## tetragonal Li₂O₆Ti₃ in I4₁/amd
r2SCAN results
cell volume per atom: 9.3 Å³/atom

## cubic GaLi₂Mg in P-43m
r2SCAN results
cell volume per atom: 16.9 Å³/atom

## hexagonal AlS₆Ta₃ in P6₃22
HSE06 results
cell volume per atom: 17.2 Å³/atom

## rhombohedral AsGeInS in R3m
r²SCAN+rVV10 results
cell volume per atom: 25.3 Å³/atom

## monoclinic O₅TlV₂ in P2₁/c
r²SCAN+U results
cell volume per atom: 16.1 Å³/atom

## AgGaSi2P4 in I-4
r²SCAN+rVV10 results
cell volume per atom: 19.4 Å³/atom

## tetragonal As₂PtSr₄ in I-42d
r²SCAN+rVV10 results
cell volume per atom: 29.1 Å³/atom

## monoclinic CsGeTe₂ in P2₁/c
r²SCAN+rVV10 results
cell volume per atom: 42.0 Å³/atom

## tetragonal Al₅Sc₂Si in P4/mmm
r²SCAN+rVV10 results
cell volume per atom: 16.6 Å³/atom

## ScSnSbO6 in P42nm
r2SCAN results
cell volume per atom: 11.9 Å³/atom

## Ti3Sb4O12 in I-43d
r2SCAN results
cell volume per atom: 16.8 Å³/atom

## rhombohedral Al₁₀C₁₀Ca₄Mg in R3m
r2SCAN results
cell volume per atom: 12.8 Å³/atom

## tetragonal Ge₈Ir₈Nb₃Ta₃V₂ in P-4
r2SCAN results
cell volume per atom: 17.5 Å³/atom

## YIr(BO3)2 in R-3
r2SCAN results
cell volume per atom: 10.5 Å³/atom

## Be3WN4 in P-43m
HSE06 results
cell volume per atom: 8.9 Å³/atom

## tetragonal BiTiW₈ in I4/mmm, no spin
r2SCAN results
cell volume per atom: 17.8 Å³/atom

## orthorhombic B₁₂Ta₅Tm in Pmmm
r2SCAN results
cell volume per atom: 9.4 Å³/atom

## trigonal Ca₃Mg₃Na₃PSb₂Te₃ in P31m
r2SCAN results
cell volume per atom: 28.6 Å³/atom

## trigonal GaHgIn₂S₃ in P-3m1
HSE06+D3 results
cell volume per atom: 24.9 Å³/atom

## monoclinic B₂GeO₅ in C2
r2SCAN results
cell volume per atom: 10.0 Å³/atom

## rhombohedral C₃ClGe in R32
r2SCAN results
cell volume per atom: 18.3 Å³/atom

## orthorhombic CoMnZn₂ in Immm
r2SCAN results
cell volume per atom: 12.8 Å³/atom

## TlInSe2 in I4/mcm
HSE06+D3 results
cell volume per atom: 26.6 Å³/atom
experiment: volume = 27.90 Å³/atom (diffraction)

## tetragonal AgMg₂S₄Sc in I4/mmm
r²SCAN+rVV10 results
cell volume per atom: 18.4 Å³/atom

## rhombohedral CoO₃Pt in R-3
r2SCAN results
cell volume per atom: 10.7 Å³/atom

## orthorhombic BiCa₇F₁₆LiS₄Y₂ in Cmmm
r²SCAN+rVV10 results
cell volume per atom: 14.9 Å³/atom

## rhombohedral Al₄GaZn₃ in R3m
r2SCAN results
cell volume per atom: 15.5 Å³/atom

## YCoC in P42/mmc
r2SCAN results
cell volume per atom: 15.3 Å³/atom

## hexagonal Mo₃O₄ in P6₃/m
r2SCAN results
cell volume per atom: 12.5 Å³/atom

## rhombohedral Ge₂Te₃ in R-3
r²SCAN+rVV10 results
cell volume per atom: 33.6 Å³/atom

## orthorhombic C₃Ce₃Mn in Cmcm
r2SCAN results
cell volume per atom: 16.6 Å³/atom

## AlSiAs in Pmn21
r2SCAN results
cell volume per atom: 22.0 Å³/atom